Computed values

With DFT-HSE06, we obtain for KNaCdSiS2Se2 in P1, #1 a theoretical smallest direct gap of 3.058 eV. With BEEF-vdW, we obtain for Sc2InN3 in Immm, #71 (at 15 GPa) a theoretical smallest direct gap of 1.704 eV. With r2SCAN+rVV10, we obtain for InS in Pnnm (+1% biaxial strain in the (100) plane) a theoretical smallest direct gap of 1.922 eV. When unstrained InS (orthorhombic, Pnnm) is measured, the smallest direct gap is 2.58 eV (single crystal, 10 K, optical absorption). Calculations on Ga4PAs2Sb in Pmm2, #25 with HISS+SOC yield a theoretical smallest direct gap of 1.329 eV. With CAM-B3LYP, we obtain for AlGa3P2Sb2 in C2, #5 a theoretical smallest direct gap of 4.146 eV. With DFT-HSE06, we obtain for Sn2HfGeN4 in Cm, #8 (+3% uniaxial strain along [010]) a theoretical smallest direct gap of 2.321 eV. With DFT-PBEsol, we obtain for La3AlS6 in P3m1, #156 a theoretical smallest direct gap of 1.194 eV. Calculations on Ag2LiGaF6 in Fm-3m with DFT-HSE06 yield a theoretical smallest direct gap of 4.666 eV.